β-NaFeO2-type GaLiSe2; RPBE; lattice parameter a 7.052 Å; cell parameter along the b axis 8.468 Å; unit cell dimension c 6.750 Å; vs measured: a = 6.832, b = 8.237, c = 6.535 Å (diffraction, on the paper's own axes)
rock-salt CTh; r2SCAN-L; lattice parameter a 5.360 Å; vs measured: a = 5.346 Å (fcc)
Li3N [P6/mmm]; r2SCAN+D4; lattice parameter a 3.601 Å; unit cell dimension c 3.845 Å; vs measured: a = 3.648, c = 3.875 Å (293 K, powder X-ray diffraction)
AgTe2Tl [I-4m2, No. 119]; HSE06; lattice parameter a 3.525 Å; unit cell dimension c 18.968 Å; vs measured: a = 3.92, c = 15.22 Å (298 K)
BaF4Mn [Cmc21, No. 36]; PBEsol; lattice parameter a 4.204 Å; cell parameter along the b axis 15.046 Å; unit cell dimension c 5.912 Å; vs measured: a = 4.22, b = 15.1, c = 6 Å (255 K, diffraction, on the paper's own axes)
Bi2MnTe4 [R-3m, No. 166]; HSE06+D3 (remark: D3 may have made this false); lattice parameter a 4.253 Å; unit cell dimension c 39.992 Å; vs measured: a = 4.324, c = 40.888 Å (295 K, X-ray powder diffraction)
berthierite (FeSb2S4) [Pnma]; r2SCAN+rVV10; lattice parameter a 11.452 Å; cell parameter along the b axis 3.747 Å; unit cell dimension c 14.103 Å; vs measured: a = 11.423, b = 3.765, c = 14.174 Å (diffraction, on the paper's own axes)
CeNiC2 [Amm2]; AM05; lattice parameter a 3.769 Å; cell parameter along the b axis 4.497 Å; unit cell dimension c 5.897 Å; vs measured: a = 3.874, b = 4.546, c = 6.159 Å (orthorhombic Amm2, 293 K, single crystal XRD, on the paper's own axes)
hexagonal close-packed Tm; rVV10; lattice parameter a 3.557 Å; unit cell dimension c 5.536 Å; vs measured: a = 3.54, c = 5.56 Å (hcp, 298 K)
In2O16Rb2Te6 [P-1, No. 2]; r2SCAN+D4; lattice parameter a 5.770 Å; cell parameter along the b axis 7.587 Å; unit cell dimension c 11.161 Å; unit-cell parameter α 79.52 degrees; interaxial angle β 89.36 degrees; lattice angle γ 70.40 degrees
orthorhombic BH4Li; HSE06; lattice parameter a 7.228 Å; cell parameter along the b axis 4.375 Å; unit cell dimension c 6.565 Å
Eu [Im-3m]; revPBE; lattice parameter a 4.484 Å
C15 LaRh2 [Fd-3m, No. 227]; r2SCAN+rVV10; lattice parameter a 7.618 Å; vs measured: a = 7.646 Å (C15, X-ray diffraction)
α-ClCs; r2SCAN0; lattice parameter a 4.127 Å; vs measured: a = 4.118 Å (ClCs type)
vacancy-ordered double perovskite Br6Cs2Sn [Fm-3m, No. 225]; MS2; lattice parameter a 11.036 Å; vs measured: a = 10.8 Å
BrIn [Cmcm, No. 63]; LDA; lattice parameter a 4.396 Å; cell parameter along the b axis 11.812 Å; unit cell dimension c 4.407 Å; vs measured: a = 4.46, b = 12.39, c = 4.73 Å (diffraction, on the paper's own axes)
Cr2AlC MAX phase [P63/mmc]; r2SCAN+D4; lattice parameter a 2.842 Å; unit cell dimension c 12.752 Å; vs measured: a = 2.86, c = 12.8 Å
spinel Cr2FeS4; vdW-DF2; lattice parameter a 10.184 Å; vs measured: a = 9.998 Å (diffraction)
wurtzite ZnS [P63mc]; LAK; lattice parameter a 3.853 Å; unit cell dimension c 6.335 Å; vs measured: a = 3.82, c = 6.25 Å (wurtzite)
PbTe3Tl4 [I4/mcm, No. 140]; AM05; lattice parameter a 8.806 Å; unit cell dimension c 13.127 Å; vs measured: a = 8.84, c = 13.06 Å (tetragonal)
Cu2SnS3 [Cc]; revPBE; lattice parameter a 6.770 Å; cell parameter along the b axis 11.726 Å; unit cell dimension c 6.799 Å; interaxial angle β 109.71 degrees; vs measured: a = 6.653, b = 11.537, c = 6.665 Å (single crystal, single-crystal X-ray diffraction, on the paper's own axes)
o-C3Fe7 [Pnma, No. 62]; LDA; lattice parameter a 4.393 Å; cell parameter along the b axis 6.653 Å; unit cell dimension c 11.385 Å; vs measured: a = 4.537, b = 6.892, c = 11.913 Å (diffraction, on the paper's own axes)
Ba5Ta4O15 [P-3m1]; SCAN; lattice parameter a 5.787 Å; unit cell dimension c 11.821 Å; vs measured: a = 5.79, c = 11.75 Å (Ba5Ta4O15 type)
gray As; r2SCAN+D3; lattice parameter a 3.754 Å; unit cell dimension c 10.673 Å; vs measured: a = 3.76, c = 10.555 Å (powder, 298 K)
cubic Cs2F6KMn; revPBE+D3; lattice parameter a 9.245 Å; vs measured: a = 9.067 Å (single crystal, single-crystal X-ray diffraction)
strontium hexaferrite (Fe12O19Sr); rVV10; lattice parameter a 5.717 Å; unit cell dimension c 22.460 Å; vs measured: a = 5.876 Å (magnetoplumbite)
Er [P63/mmc]; r2SCANh; lattice parameter a 3.557 Å; unit cell dimension c 5.744 Å; vs measured: a = 3.56 Å (hexagonal)
BaIrO3 [Pm-3m]; HSE06; lattice parameter a 4.012 Å; vs measured: a = 4.101 Å (diffraction)
Ge2Na2S6Zn [Cc, No. 9]; HSE06 (remark: it relaxed far from the starting structure); lattice parameter a 7.446 Å; cell parameter along the b axis 12.496 Å; unit cell dimension c 11.704 Å; interaxial angle β 102.89 degrees
L12 Ni3Si; rVV10; lattice parameter a 3.524 Å; vs measured: a = 3.504 Å
TlHgCl3 [Pnma]; PBEsol; lattice parameter a 9.125 Å; cell parameter along the b axis 4.294 Å; unit cell dimension c 13.888 Å; vs measured: a = 9.16, b = 4.355, c = 14.04 Å (powder X-ray diffraction, on the paper's own axes)
CdGe2Na2S6 [Cc, No. 9]; revPBE+D3; lattice parameter a 7.143 Å; cell parameter along the b axis 12.562 Å; unit cell dimension c 11.434 Å; interaxial angle β 98.57 degrees